1. purple plague (AuAl2) (Fm-3m), at 8 GPa: rev-vdW-DF2 near-Fermi-level density of states (DOS, window half-width ≈ 0.2 eV) 0.296 states/eV per atom, Fermi velocity averaged over the Fermi surface 10.90 10⁵ m/s
2. monoclinic Au₂P₃ (C2/m, monoclinic), uniaxial strain ∥ [010]: +0.8%: PET-MAD-S 1.6 (machine-learned potential) volume per atom 19.2 Å^3/atom [measured: unstrained Au2P3 (C2/m): volume = 18.77 Å³/atom (diffraction)]